Simulation summary

With HSE, we obtain for orthorhombic AcLuS3 [Cmcm, orthorhombic] a density of 6.676 g/cm³, a mean distance to the nearest neighbour of 2.724 Å, a lattice constant a of 4.003 Å, a lattice constant b of 12.80 Å, a lattice constant c of 9.671 Å and a mean distance from the S site to its 2 nearest neighbours of 2.691 Å. With GFN1-xTB (tight binding), we obtain for InAl2GaP3As [Amm2] a highest zone-centre vibration of the computed cell of 383.2 cm⁻¹ and an energy of mixing from InGa3P3As and InAl3P3As in the Amm2 structure of -31.74 meV/atom. With MACE-MPA-0 (machine-learned potential), we obtain for rock-salt cadmium sulphide a volume of 21 Å³/atom. In experiments on CdS (F-43m), the volume is 24.81 Å³/atom (diffraction). Calculations on YAgO2 [C2/m] with r²SCAN (remark: without LO-TO splitting) yield a highest zone-center phonon of 609 cm-1. With GGA-PBEsol, we obtain for hexagonal lanthanum indate [P63/mmc, hexagonal] (-1% [11-20] uniaxial strain) a volume of 15 Å³/atom. Measurements on unstrained LaInO3 (Pnma) find a volume of 13.97 Å³/atom (295 K, diffraction). Calculations on tetragonal RhNi2Sn [P4/mmm, tetragonal] with r²SCAN yield a lowest optical phonon at the zone centre (negative if imaginary) of 124.2 cm⁻¹. Calculations on Sc2InN3 [P-3m1] with HSE yield a theoretical smallest direct gap of 3.329 eV. Calculations on tetragonal Sr2CaSnO [P4/mmm, tetragonal] with r²SCAN (remark: doubtful: the cell and its end members may not have kept one structure) yield an energy of mixing from Ca3SnO and Sr3SnO in the Pm-3m structure of 23.00 meV/atom. With rVV10, we obtain for orthorhombic CuZnBi [Cmcm, orthorhombic] a bulk modulus of 46 GPa. With M06-SX, we obtain for rhombohedral TlScF6 [R-3, rhombohedral] (+1.2% [0001] uniaxial strain) a theoretical smallest direct gap of 7.023 eV. Calculations on orthorhombic Sr2Mn4PbGe3 [Amm2, orthorhombic] with PET-OMat-S (machine-learned potential) yield a volume of 21 Å³/atom. With HSE, we obtain for In3BN4 [P-43m] (at 9 GPa) a theoretical smallest direct gap of 1.601 eV.